Computed values

Formula & Space group & System & Functional & Remark & Result & measured \\
\hline
BaSrTiS4 & P21/m & - & PET-MAD-S 1.6 (machine-learned potential) & without LO-TO splitting & highest optical phonon frequency at Γ 460 cm^-1 & - \\
Sn2Ni3Co & P-3m1 & -3.6% biaxial strain in the (0001) plane, other dimensions held & r2SCAN meta-GGA & - & density of electronic states g(E) within roughly 0.2 eV on either side of the Fermi level 0.599 states/eV per atom; strain energy per atom 54.26 meV/atom; average of the two in-plane principal stresses (tension taken as positive) -19.47 GPa & - \\
ordered EuS0.5Te0.5 & P4/mmm & +1% uniaxial strain along [100] & DFT (PBEsol) & - & magnetic moment per atom 3.48 Bohr magnetons per atom & - \\
Pd3Co2 & Cmmm & - & AM05 & - & computed electronic band gap 0.00 eV & - \\
SnCs3Sb3 & Cm & - & DFT (PBEsol) & - & volume per atom 43.1 Å^3/atom & - \\
Al4Ni3Co2 & Pmmm & - & DFT (PBEsol) & - & density of electronic states g(E) within roughly 0.2 eV on either side of the Fermi level 0.968 states/eV per atom; spin polarisation in the vicinity of the Fermi level -56.97 %; highest spin magnetic moment among all atomic sites 1.582 Bohr magnetons & - \\
WV2Ge2 & P4/mbm & - & PET-OMat-S (machine-learned potential) & without LO-TO splitting & highest optical phonon frequency at Γ 311 cm^-1 & - \\
Au2V & Immm & - & PET-OMat-S (machine-learned potential) & not the ground state; doubtful: it relaxed to a cell whose proportions differ from the given one's by over 8% & min. optical phonon freq. at Γ (imag. as negative) 114.7 cm^-1 & - \\
CoGaNb6 & Pm-3 & - & r2SCAN meta-GGA & - & density of electronic states g(E) within roughly 0.2 eV on either side of the Fermi level 0.934 states/eV per atom; spin polarisation in the vicinity of the Fermi level 32.12 %; highest spin magnetic moment among all atomic sites 1.385 Bohr magnetons & - \\
Ga2Gd & P6/mmm & +2% uniaxial strain along [1-100] & PET-OMat-S (machine-learned potential) & - & strain energy per atom 3.631 meV/atom; axial stress under uniaxial loading (tensile positive) 2.614 GPa & - \\
ordered CdS0.4Se0.4Te0.2 & P1 & - & r2SCAN meta-GGA & doubtful: the gap is so narrow that the bands may be inverted & electron band mass 0.35 m_0 & - \\
InB3N3P & Amm2 & - & vdW-DF3-opt2 & - & density of electronic states g(E) within roughly 0.2 eV on either side of the Fermi level 0.325 states/eV per atom & - \\
AlCuFe2C & P4/mmm & - & DFT (PBEsol) & - & density of electronic states g(E) within roughly 0.2 eV on either side of the Fermi level 0.870 states/eV per atom; spin polarisation in the vicinity of the Fermi level -64.72 %; highest spin magnetic moment among all atomic sites 0.562 Bohr magnetons; E_MAE (easy axis > 0) 0.017 meV/atom; volumetric magnetocrystalline anisotropy Kmc (positive for easy axis, negative for easy plane) 0.259 MJ/m³; orbital moment m_orb of the most strongly magnetic element 0.016 Bohr magnetons & - \\
Au6Si & P4/mmm & - & AM05 & doubtful & density of electronic states g(E) within roughly 0.2 eV on either side of the Fermi level 0.312 states/eV per atom & - \\
ordered BeSiP0.5As1.5 & C2 & - & DFT (PBEsol) & - & computed lowest direct bandgap 0.881 eV & - \\
IrCoGeSi3 & R3m & - & r2SCAN-L & - & density of electronic states g(E) within roughly 0.2 eV on either side of the Fermi level 0.331 states/eV per atom & - \\
Ba4GeBr10 & I4/m & - & HSE06 hybrid DFT & - & electron band mass 1.46 m_0 & - \\
ScVIr6 & P4/mmm & +1.5% shear strain between [100] and [001] & DFT (PBEsol) & - & density of electronic states g(E) within roughly 0.2 eV on either side of the Fermi level 0.756 states/eV per atom; strain energy per atom 2.414 meV/atom; σ_shear 3.623 GPa & - \\
Y2La4Ge3Se3 & P-1 & - & PET-OMAD-S (machine-learned potential) & - & volume per atom 27.4 Å^3/atom & - \\
Bi2Si3O9 & P63/m & - & SCAN & doubtful: it includes the strain energy of another functional's geometry & formation energy from the elements -2.44 eV per atom & - \\
B2 RuAl & Pm-3m & -1.6% biaxial strain in the (110) plane & HISS+SOC & - & computed electronic band gap 0.00 eV & unstrained RuAl (Pm-3m): band gap 0 eV (metallic, no gap) \\
C12H9NOS2 & P21/c & at 1 GPa & DFT-LDA & - & computed electronic band gap 2.61 eV & - \\
MoBaSbO6 & P312 & - & r2SCAN meta-GGA & - & formation energy from the elements -2.26 eV per atom & - \\
Ca2PdAu3Ga2 & P3m1 & - & MACE-MPA-0 (machine-learned potential) & - & formation energy from the elements -0.66 eV per atom & - \\
CrCs4GeBr12 & R-3m & - & r2SCAN+rVV10 & - & magnetic moment per atom 0.15 Bohr magnetons per atom & - \\
CuIrRuNb & Pmmm & +1.2% biaxial strain in the (001) plane & DFT (PBEsol) & - & computed electronic band gap 0.00 eV & - \\
InAg2CuBa & I4mm & -1.5% uniaxial strain along [001] & r2SCAN meta-GGA & - & volume per atom 24.3 Å^3/atom & - \\
AlCu2Rh2Ti3 & Pmm2 & - & BLYP & - & density of electronic states g(E) within roughly 0.2 eV on either side of the Fermi level 0.932 states/eV per atom & - \\
SrSi4O9 & C2 & - & HSE06 hybrid DFT & - & computed electronic band gap 6.58 eV & - \\
ordered In0.5Ga0.25Al0.25N & Amm2 & -0.5% uniaxial strain along [100] & revTPSS & - & volume per atom 13.2 Å^3/atom & - \\
SnCuU & P63/mmc & +3% biaxial strain in the (0001) plane & CHGNet 0.3.0 (machine-learned potential) & - & volume per atom 20.0 Å^3/atom & - \\
Ni5Mn & P-62m & - & HSE06 hybrid DFT & doubtful & volume per atom 11.7 Å^3/atom & - \\